montebrasite (LiAlPO₅H)
functional: HSE06+D3
remark: of the electrons alone, at long wavelengths
index of refraction: 1.62
birefringence: 0.0294
experimental value: refractive index 1.613 (montebrasite, at 589 nm, least principal value)

KVO3 in Pbcm
functional: RPBE
remark: of the electrons alone, at long wavelengths
index of refraction: 1.71
birefringence: 0.160
experimental value: refractive index 1.842 (at 589 nm, middle principal value), size of the birefringence 0.142

BaTm2CuO5 in Pnma
functional: B3LYP
remark: of the electrons alone, at long wavelengths
index of refraction: 2.05
birefringence: 0.0730

geikielite (MgTiO3) in R-3
functional: DFT (LDA)
remark: of the electrons alone, at long wavelengths
index of refraction: 2.18
birefringence: 0.293
experimental value: refractive index 2.19 (geikielite (hexagonal), mean index)

diopside (MgCaSi₂O₆) in C2/c, no. 15
functional: PBE+D3
remark: of the electrons alone, at long wavelengths
index of refraction: 1.74
birefringence: 0.0417
experimental value: refractive index 1.67 (diopside, at 589 nm, anisotropic crystal), size of the birefringence 0.03 (diopside, at 589 nm)

rocksalt SrO in Fm3̄m, no. 225
functional: DFT-PBEsol
remark: of the electrons alone, at long wavelengths
index of refraction: 1.97
birefringence: 0.000
experimental value: refractive index 1.8695 (at 600 nm)

Ga₂CaO₄ in Pna2₁, no. 33
functional: HSEsol
remark: of the electrons alone, at long wavelengths
index of refraction: 1.77
birefringence: 0.0408
experimental value: Ga2CaO4 (phase not stated): refractive index 1.751 (at 589 nm, least principal value)

ceria (CeO₂)
functional: HSEsol
remark: of the electrons alone, at long wavelengths
index of refraction: 2.39
birefringence: 0.000
experimental value: refractive index 2.2 (cubic, at 5000 nm)

α-Bi₂Te₃, cell and ions relaxed in r2SCAN+rVV10
functional: r2SCAN+rVV10 with independent particles and HSE06's gap
remark: at long wavelengths
index of refraction: 4.97
birefringence: 0.236
experimental value: refractive index 9.2

chalcopyrite GaAgS₂, geometry optimized with r2SCAN
functional: DFT-HSE06
remark: on the structure from r²SCAN, of the electrons alone, at long wavelengths
index of refraction: 2.39
birefringence: 0.0551
experimental value: refractive index 2.4 (chalcopyrite), size of the birefringence 0.053 (single crystal, negative uniaxial)

MoAg₂O₄ in Fd3̄m, no. 227
functional: DFT-r2SCAN
remark: of the electrons alone, at long wavelengths
index of refraction: 2.19
birefringence: 0.000

wurtzite CdSe in P63mc, on the r2SCAN+rVV10 structure
functional: r2SCAN+rVV10 with independent particles and HSE06's gap
remark: at long wavelengths
index of refraction: 2.47
birefringence: 0.00955
experimental value: refractive index 2.54 (hexagonal, 6mm, at 1150 nm, uniaxial), size of the birefringence 0.019 (wurtzite, single crystal)

bismuthinite (Bi2S3) in Pnma, on the r2SCAN+rVV10 structure
functional: r2SCAN+rVV10 with independent particles and G0W0's gap
remark: at long wavelengths
index of refraction: 3.42
birefringence: 0.284

Al₂ZnO₄ spinel
functional: PBE0
remark: of the electrons alone, at long wavelengths
index of refraction: 1.77
birefringence: 0.000
experimental value: refractive index 1.805 (spinel, at 589 nm, artificial)

InBr in Cmcm
functional: DFT-HSE06
remark: of the electrons alone, at long wavelengths
index of refraction: 2.46
birefringence: 0.183

olivine FeLiPO₄, at the r2SCAN+U geometry
functional: r2SCAN+U with independent particles and HSE06's gap, at long wavelengths
index of refraction: 1.71
birefringence: 0.0145
experimental value: refractive index 1.695 (triphylite, at 589 nm, middle principal value), size of the birefringence 0.007 (triphylite, at 589 nm)

BiMg2VO6 in Pnma
functional: BLYP
remark: of the electrons alone, at long wavelengths
index of refraction: 1.97
birefringence: 0.183

double perovskite NbAlCa₂O₆
functional: DFT (LDA)
remark: of the electrons alone, at long wavelengths
index of refraction: 2.15
birefringence: 0.0220

t-ZrO₂
functional: RPBE
remark: of the electrons alone, at long wavelengths
index of refraction: 2.33
birefringence: 0.182
experimental value: ZrO2 (baddeleyite, P21/c): size of the birefringence 0.07 (greatest minus least index); ZrO2 (tetragonal, P42/nmc): refractive index 2.05 (film, visible region, approximate)

NiO in Fm3̄m, no. 225, at the r2SCAN+U geometry
functional: DFT-HSE06
remark: on the structure from r²SCAN+U, of the electrons alone, at long wavelengths
index of refraction: 2.26
birefringence: 0.000
experimental value: refractive index 2.37 (at 670.8 nm), size of the birefringence 0.003 (at 590 nm, thin layer, single antiferromagnetic domain below Néel temperature, optic axis [111], approximate)

CoBr₂ in P3̄m1, no. 164, at the r2SCAN+U+rVV10 geometry
functional: r2SCAN+U+rVV10 with independent particles and G0W0's gap, at long wavelengths
index of refraction: 2.09
birefringence: 0.0681

α-Cr₂O₃, at the r2SCAN-D3 optimized geometry
functional: DFT-HSE06
remark: on the structure from r²SCAN+D3, of the electrons alone, at long wavelengths
index of refraction: 2.30
birefringence: 0.0446
experimental value: refractive index 2.55 (hexagonal)

cubic SrGeO₃
functional: r2SCANh
remark: of the electrons alone, at long wavelengths
index of refraction: 2.00
birefringence: 0.000

perovskite FeDyO₃
functional: revPBE+D3
remark: of the electrons alone, at long wavelengths
index of refraction: 3.34
birefringence: 0.206
experimental value: size of the birefringence 0.034 (orthorhombic perovskite, at 633 nm)